Crystal & Space group & Case & Method & Remark & Result & lab value \\
\hline
rutile tin dioxide & P4₂/mnm, tetragonal & (001) biaxial strain, ε = -3% & DFT (PBE) & - & volume per atom 12 A^3/atom & unstrained SnO2 (P42/mnm): volume = 11.91 Å³/atom (diffraction) \\
Zr₅HfCN₅ & P3m1, trigonal & - & PET-OMAD-S (machine-learned potential) & without LO-TO splitting & highest optical phonon frequency at Γ 614 cm-1 & - \\
GaAl5N6 & P31m & - & RPBE+D3 & - & hole eff. mass (directional harmonic avg.) 0.679 m_e & - \\
Si₂CO₆ & C2, monoclinic & at 10 gigapascals & HSE06@PBE & - & calculated smallest valence-to-conduction band gap at the same k-point 9.009 eV & - \\
cubic CaMoO₃ & - & at 3 gigapascals & DFT (PBE) & - & DOS within ~0.2 eV of E_F 0.361 states/eV per atom & - \\
CsNa₅S₆ & Amm2, orthorhombic & - & DFT (LDA) & - & mass per unit volume 2.581 g/cc; ⟨d_NN⟩ 2.489 angstrom; a 5.235 angstrom; lattice constant b 13.54 angstrom; c 7.993 angstrom; mean distance between the cesium site and the 6 closest atoms 3.187 angstrom & - \\
PbSi4C5 & R3m & +1.2% biaxial strain in the (0001) plane & DFT (PBE) & - & E(ε) − E(0) 4.562 meV per atom; average in-plane stress (σ_xx + σ_yy)/2 (tensile > 0) 5.204 GPa & - \\
stannite Cu2CdSnSe4 & I-42m & at 4 GPa & DFT (r2SCAN) & doubtful: the gap is so narrow that the bands may be crossed or inverted & calculated electronic band gap 0.1 eV & Cu2CdSnSe4 (I-42m) at ambient pressure: band gap = 0.98 eV \\